DFT results

compound, symmetry, system, observed, functional, remark, highest zone-center phonon [cm-1]
TiAg2Zn, I4/mmm, -, -, PET-OMAD-S (machine-learned potential), without LO-TO splitting, 216
Hg₃ZnSeTe₃, "Pmm2, orthorhombic", +1.6% biaxial strain in the (001) plane, -, DFT (r2SCAN), without LO-TO splitting, 174
magnesium germanium phosphide (MgGeP₂), "I4̄2d, tetragonal", "+2% biaxial strain in the (100) plane, other dimensions held", -, hybrid DFT (HSE06), without LO-TO splitting, 373
Ba₄PtP, "P2/m, monoclinic", +1% biaxial strain in the (010) plane, -, DFT (PBEsol), without LO-TO splitting, 208
B3AlP2Sb2, P3m1, -, -, DFT (PBEsol), without LO-TO splitting, 769
ZrTiS₆, "Pm, monoclinic", +1.8% shear strain between [010] and [001], -, rVV10, without LO-TO splitting, 534
GeSi₇, "Cm, monoclinic", "-2.4% biaxial strain in the (001) plane, other dimensions held", -, LC-ωPBE, without LO-TO splitting, 589
Ti₆In₂N, "P4/mmm, tetragonal", -, -, DFT (PBEsol), without LO-TO splitting, 601
Ni₃InSn₂, "P6/mmm, hexagonal", -, -, PET-OMat-S (machine-learned potential), without LO-TO splitting, 244
Ta₄Cr, "R3̄m, rhombohedral", -, -, MACE-MPA-0 (machine-learned potential), without LO-TO splitting, 211
moganite (silica), -, "+3% biaxial strain in the (100) plane, other dimensions held", unstrained SiO2 (P42/mnm): highest zone-centre phonon 966.2 cm⁻¹ (Raman), DFT (PBEsol), without LO-TO splitting, 1178
HfSiS₄, "I4₁/amd, tetragonal", -, -, BEEF-vdW, without LO-TO splitting, 564
MoZn₈, "I4/mmm, tetragonal", on the lattice of MoPd8, -, DFT (PBEsol), without LO-TO splitting, 181
PdAl2, Fm-3m, +4.5% shear strain between [110] and [001], -, hybrid DFT (HSE06), without LO-TO splitting, 281
CH₃Cl, "Cmc2₁, orthorhombic", -, -, rVV10, without LO-TO splitting, 3095
CuAlSn2O6, R3, at 8 GPa, -, SevenNet-0 (machine-learned potential), without LO-TO splitting, 684
YHfGe, "P4/nmm, tetragonal", -, -, DFT (r2SCAN), without LO-TO splitting, 182
Mg₃Zn₄S₇, "R3m, rhombohedral", -, -, PET-OMat-S (machine-learned potential), without LO-TO splitting, 399
TlSe-type InGaTe₂, "I4/mcm, tetragonal", -2% biaxial strain in the (110) plane, -, PET-MAD-S 1.6 (machine-learned potential), without LO-TO splitting, 233
VS, Pnma, +0.5% biaxial strain in the (001) plane, -, CHGNet 0.3.0 (machine-learned potential), without LO-TO splitting, 391
M'-YTaO4, P2/c, -0.5% biaxial strain in the (010) plane, "unstrained YTaO4 (M' (modified monoclinic), P2/c): highest zone-centre phonon 818 cm⁻¹ (powder, Raman-active modes only, Raman spectroscopy)", DFT (r2SCAN), without LO-TO splitting, 820
In₂Al₂As₃Bi, "Pmm2, orthorhombic", -, -, DFT (r2SCAN), without LO-TO splitting, 344
LaAuO, "P4/nmm, tetragonal", -, -, DFT (PBEsol), without LO-TO splitting, 446
IrRhPt10, C2/m, "+4.5% biaxial strain in the (001) plane, other dimensions held", -, DFT (PBEsol), without LO-TO splitting, 161